{"compound": "Pd", "space_group": "Fm-3m", "method": "DFT-PBEsol", "volume [Å³ per atom]": 14.6, "observed": "volume = 14.75 Å³/atom (diffraction)"}
{"compound": "TaNb3PN3", "space_group": "Pm", "method": "DFT-PBEsol", "volume [Å³ per atom]": 11.9}
{"compound": "LiMnAs", "space_group": "P4/nmm, tetragonal", "system": "Cu_Li center, 1 of 8 replaced", "method": "RPBE", "density of states within about 0.4 eV of the Fermi level [states/eV per atom]": 0.195, "net spin moment of the cell [μB]": 0.000, "largest spin moment on one atom [μB]": 3.538}
{"compound": "SnPbSeTe", "space_group": "I-4m2, tetragonal", "method": "DFT (LDA)", "density [g/cm³]": 7.649, "mean distance to the nearest neighbour [Å]": 3.032, "lattice constant a [Å]": 6.142, "lattice constant c [Å]": 12.26, "mean distance from Pb to its 6 nearest neighbours [Å]": 3.084, "mean distance from Sn to its 6 nearest neighbours [Å]": 3.054}
{"compound": "(11-20)-oriented ordered InP0.5Sb0.5 surface", "space_group": "P3m1, trigonal", "system": "thickness t = 4.4 Å", "method": "DFT-PBEsol", "electron affinity [eV]": 3.69}
{"compound": "M'-LuTaO4", "space_group": "P2/c", "method": "DFT-PBEsol", "volume [Å³ per atom]": 11.7, "observed": "volume = 11.92 Å³/atom (diffraction)"}
{"compound": "(11-20)-oriented Pb3SSeTe surface", "space_group": "P3m1, trigonal", "system": "thickness t = 8.9 Å", "method": "HSE06@PBE", "theoretical smallest direct gap [eV]": 1.803}
{"compound": "Ta", "space_group": "Im-3m", "system": "(110) surface, 9.3 Å film", "method": "spline MEAM (force field)", "surface energy [J/m²]": 2.74, "observed": "Ta (bcc, Im-3m): mean surface energy = 2.8 J/m²"}
{"compound": "(010)-oriented PdAuSn8 surface", "space_group": "C222, orthorhombic", "system": "thickness t = 5.9 Å", "method": "DFT-PBE", "mean distance to the nearest neighbour [Å]": 2.795, "distance between the film's outermost nuclei [Å]": 2.776, "shortest distance between two atoms [Å]": 2.785}
{"compound": "ScCu2GaO4", "space_group": "P-3m1, trigonal", "method": "PBEsol0", "theoretical widest gap near the Fermi level [eV]": 3.117, "theoretical gap between filled and empty levels [eV]": 3.117}
{"compound": "Si5GeSn4", "space_group": "P1", "method": "DFT-PBE", "lattice constant a [Å]": 4.187, "lattice constant b [Å]": 5.976, "lattice constant c [Å]": 11.12, "density [g/cm³]": 4.335, "mean distance to the nearest neighbour [Å]": 2.495, "mean distance from Ge to its 4 nearest neighbours [Å]": 2.550}
{"compound": "ordered W0.75Mo0.25SSe", "space_group": "Pmm2, orthorhombic", "system": "neutral V_W center (site 1 of 3), 24 atoms per supercell", "method": "DFT-HSE06", "remark": "doubtful: the moment doesn't fit the electron count, so bands are partly filled on this k-mesh", "theoretical gap between filled and empty levels [eV]": 0.000, "net spin moment of the cell [μB]": 1.5, "largest spin moment on one atom [μB]": 0.192}
{"compound": "fct CoPt", "method": "MEAM (force field)", "volume [Å³ per atom]": 13.5, "observed": "volume = 13.34 Å³/atom (diffraction)"}
{"compound": "Co3NiGeSi3", "space_group": "Pm", "method": "DFT-PBEsol", "density [g/cm³]": 6.888, "mean distance to the nearest neighbour [Å]": 2.268, "lattice constant a [Å]": 5.206, "lattice constant b [Å]": 3.098, "lattice constant c [Å]": 5.864, "β of the conventional cell [°]": 90.11}
{"compound": "ordered Sn0.0625Ge0.8125Si0.125", "space_group": "P3m1, trigonal", "system": "neutral V_Sn center, 64 atoms per supercell", "method": "DFT-r2SCAN", "remark": "doubtful: the moment doesn't fit the electron count, so bands are partly filled on this k-mesh", "net spin moment of the cell [μB]": 1.556, "largest spin moment on one atom [μB]": 0.166}
{"compound": "(100)-oriented K5Ca2Bi3 surface", "space_group": "I4/mmm, tetragonal", "system": "thickness t = 8.5 Å", "method": "DFT-PBE", "theoretical band gap [eV]": 0.00}
{"compound": "(100)-oriented BaNiS2 surface", "space_group": "P4/nmm, tetragonal", "system": "thickness t = 6.5 Å", "method": "DFT-r2SCAN", "remark": "doubtful: it includes the strain energy of another functional's geometry", "surface energy [J/m²]": 0.70}
{"compound": "(11-20)-oriented ordered Cd0.5Hg0.5Te surface", "space_group": "R3m, rhombohedral", "system": "thickness t = 9.4 Å", "method": "Stillinger-Weber (force field)", "surface energy [J/m²]": 0.51}
{"compound": "CdHgSSe", "space_group": "R3m", "system": "neutral S vacancy, 28-atom cell, from the pure elements", "method": "DFT-PBEsol", "defect formation energy [eV]": 2.12}
{"compound": "Mg2ZnO3", "space_group": "P-3m1, trigonal", "system": "neutral Zn_Mg center, 24-atom host supercell, chemical potentials taken from the elemental phases", "method": "PBE+D3", "remark": "doubtful: it includes the strain energy of another functional's geometry", "defect formation energy [eV]": 2.76}
{"compound": "TiTe2", "space_group": "R3m", "system": "sheet, 1 layer", "method": "rev-vdW-DF2", "ionization potential [eV]": 5.48}
{"compound": "RuNiGe2", "space_group": "Pmc21, orthorhombic", "method": "MACE-MPA-0 (machine-learned potential)", "lowest optical phonon at the zone centre (negative if imaginary) [cm⁻¹]": 96.52}
{"compound": "KMgBi", "space_group": "P4/nmm", "system": "(100) surface, 12.2 Å film", "method": "DFT-r2SCAN", "electron affinity [eV]": 2.85}
{"compound": "hcp Ag", "system": "Ge_Ag center, 1 of 36 replaced", "method": "DFT-r2SCAN", "lattice constant a [Å]": 2.904, "lattice constant c [Å]": 4.745, "mean distance from the doped site to its 12 nearest neighbours [Å]": 2.904, "change in volume per atom [%]": -0.279}